Simulation summary

Crystal & Space group & System & Functional & Remark & Result & measured \\
\hline
C$_{5}$Si$_{3}$ & #8 & - & PBEsol & without LO-TO splitting & highest zone-center phonon 1006 cm-1 & - \\
Cu2GeS2Se & Imm2 & -1% biaxial strain in the (001) plane & r2SCAN & without LO-TO splitting & highest zone-center phonon 392 cm-1 & - \\
Ca$_{2}$PtO$_{4}$ & #74 & - & PBEsol & - & bulk modulus 116 GPa & - \\
niobium (Nb) & - & uniaxial strain ε = -0.75% along [001] & MEAM (force field) & - & volume 18 Å³/atom & unstrained Nb (Im-3m): volume 18.07 Å³/atom (diffraction) \\
KNaPH & #156 & - & PBEsol & without LO-TO splitting & highest zone-center phonon 2110 cm-1 & - \\
hafnium disilicide (HfSi$_{2}$) & #181 & - & r2SCAN & - & resistivity from phonons at 300 K (in the basal plane) 15.25 μΩ cm; resistivity from phonons at 300 K (along c) 20.64 μΩ cm; electron-phonon coupling constant λ 0.437; electrons' mean free path at 300 K 8.328 nm & HfSi2 (Cmcm): resistivity 62 μΩ cm (bulk material, depends strongly on preparation), resistivity 50 μΩ cm (295 K) \\
CdHgSTe & #25 & - & HSE06 & - & formation energy -0.5 eV/atom & - \\
CuCo2Ni2 & C2/m & - & HSEsol & doubtful: the cell isn't fully relaxed & volume 11 Å³/atom & - \\
Ir$_{4}$P$_{4}$Te$_{3}$S & #146 & - & r2SCAN & - & volume 18 Å³/atom & - \\
Ir$_{2}$Te & #194 & - & HISS & - & lowest optical phonon at the zone centre (negative if imaginary) 47.32 cm⁻¹ & - \\
GdPd$_{2}$In & #71 & - & HSE06 & - & density of states within about 0.4 eV of the Fermi level 0.473 states/eV per atom; spin polarisation near the Fermi level 2.44 %; largest spin moment on one atom 7.128 μB & - \\
ordered Zn$_{0.5}$Hg$_{0.5}$O & #15 & (001) biaxial strain, ε = -3% & r2SCAN & - & energy relative to the unstrained cell 8.979 meV/atom; mean in-plane stress, positive in tension -3.461 GPa & - \\
strontium hexafluorotitanate (SrTiF$_{6}$) & #225 & at the lattice parameters of SrSnF$_{6}$ & HSE06+BSE & - & binding energy of the lowest direct exciton 4.075 eV; energy of the lowest bright exciton 4.135 eV; refractive index at 589 nm with excitons 1.517 & - \\
ordered MgS$_{0.5}$Se$_{0.5}$ & #115 & uniaxial strain ε = -1.2% along [001] & vdW-DF2 & - & volume 26 Å³/atom & - \\
Al$_{2}$WO$_{6}$ & #162 & 2.5 GPa & r2SCAN & - & volume 9 Å³/atom & - \\
Ba$_{2}$InPO$_{6}$ & #225 & ε$_{biax}$ = +2.25% in the (001) plane, all other strains zero & r2SCAN & - & energy relative to the unstrained cell 13.76 meV/atom; mean in-plane stress, positive in tension 7.385 GPa & - \\